First-principles data

crystal  space group  theory  average volume per atom [Å3/atom]  measured
La₂MgAl  Fm3̄m, cubic  r2SCAN  29  -
NaLi₂AlF₆  I4₁/acd, tetragonal  r²SCAN+rVV10  11  -
Cd₂Ti₄N₃  R3̄m, rhombohedral  r2SCAN  13  -
B2 ZrCu  -  r2SCAN  17  -
LaCoAlCmO₆  R3, rhombohedral  r2SCAN  11  -
Rb₃Ag₃Sb₂  R3̄m, rhombohedral  r²SCAN+rVV10  33  -
NaFeF₃  Cmcm, orthorhombic  PBE  12  volume = 11.95 Å³/atom (300 K, diffraction)
TlMgPS₄  C2/m, monoclinic  r²SCAN+rVV10  24  -
NaLaGe₂  Cmcm, orthorhombic  PBE  27  -
norsethite BaMg(CO₃)₂  R3̄c, rhombohedral  PBE0  12  BaMg(CO3)2 (R32): volume = 12.21 Å³/atom (diffraction)
Sc₃Ti₂VSi₃  Pmmn, orthorhombic  PBE  18  -
K₄BeAs₂  R3̄m, rhombohedral  PBE  35  volume = 34.33 Å³/atom (diffraction)